{"compound": "BaAcSiO₃N", "space_group": "P2₁/c", "system": "(103) surface plane", "method": "r²SCAN", "γ_surf [J/m2]": 1.12}
{"compound": "LiMgCuAl", "space_group": "F-43m", "system": "(331) surface plane", "method": "PBEsol", "γ_surf [J/m2]": 1.10}
{"compound": "Mo₆Cu₃Zn₂Al₁₃", "space_group": "Pmmm", "system": "(100) surface plane", "method": "r²SCAN", "γ_surf [J/m2]": 2.05}
{"compound": "ThV2SiCP", "space_group": "P4/mmm", "system": "(001) surface", "method": "r²SCAN", "electron work function [eV]": 2.71}
{"compound": "BaMgO2", "space_group": "P3121", "method": "r²SCAN", "modulus of rigidity [GPa]": 43, "elastic modulus (E) [GPa]": 110}
{"compound": "Li₁₀PbHg₅Sn₄Te₂₀", "space_group": "I-4", "method": "r2SCAN+rVV10", "mean atomic volume [Å³/atom]": 32.4}
{"compound": "Mg₂Ir", "space_group": "I4/mmm", "method": "revTPSS", "magnetic moment [μB/atom]": 0.00}
{"compound": "Ca₅Si₄B₃₀", "space_group": "Pmma", "system": "pH: 7", "method": "a Pourbaix diagram (r2SCAN, with tabulated energies of ions and oxides)", "Pourbaix decomposition energy at pH 7 and 1.23 V [eV/atom]": 6.68, "dissolved plus gaseous atom fraction on an O- and H-free basis (pH = 7, E = 1.23 V) [%]": 100, "V(O-containing solid products)/V(parent) at pH 7, E = 1.23 V": 0.0}
{"compound": "MgZrF₆", "space_group": "P2₁/c", "method": "HSE06", "calculated electronic band gap [eV]": 9.23}
{"compound": "ScSeS", "space_group": "P-1", "method": "r²SCAN", "calculated electronic band gap [eV]": 1.33}
{"compound": "AlSbO₄", "space_group": "Cmmm", "method": "derived from r2SCAN, and from the RPA on the lowest face (on RPBE's orbitals, with r2SCAN's relaxation)", "Griffith critical stress intensity factor from the random-phase approximation [MPa √m]": 0.74}
{"compound": "Mg3HgSe3S", "space_group": "R3m", "method": "r2SCAN+rVV10", "ionisation energy of a hydrogen-like donor [meV]": 34.1, "effective Bohr radius of a hydrogenic donor [Å]": 23.4, "static dielectric constant for point-charge screening": 9.1}
{"compound": "KCr15S24", "space_group": "P2/m", "method": "r²SCAN", "density [g/cm^3]": 3.22, "energy relative to the most stable decomposition products [meV atom⁻¹]": 43, "atomization energy per atom [eV/atom]": 4.11, "N(EF) [per eV per atom]": 0.29}
{"compound": "Na4TiTeSe3", "space_group": "P21", "system": "(110) surface", "method": "r2SCAN+rVV10", "γ_surf [J/m2]": 0.37}
{"compound": "ZnBeS₂", "space_group": "F-43m", "system": "(331) surface plane", "method": "r²SCAN", "remark": "may be polar", "γ_surf [J/m2]": 0.80}
{"compound": "ScTi₄N₄", "space_group": "I4/m", "system": "Hᵢ", "method": "r²SCAN", "remark": "in a cell of 18 atoms", "binding energy of an extra hydrogen atom to the host lattice [eV]": 0.45, "excess volume of the cell with one added H atom over the pristine cell [Å3]": -0.1}